Computed values

compound, space group, case, method, calculated E_gap [eV], measured
arsenic(III) selenide, "C2/m, No. 12", -, r2SCAN, 0.6, "As2Se3 (amorphous): optical gap = 1.8 eV (300 K, optical absorption)"
millerite (nickel sulphide), -, "(11-20) face, 4.7 Å thick film", r2SCAN, 0.0, "bulk NiS (hexagonal NiAs-type, low-temperature phase, P63/mmc): band gap = 0.15 eV (single crystal, optical reflectivity)"
VNbN2, "P-6m2, No. 187", "(11-20) face, 5.7 Å thick film", PBEsol, 0.0, -
Zn2PBr, P3m1, -, r2SCAN, 0.3, -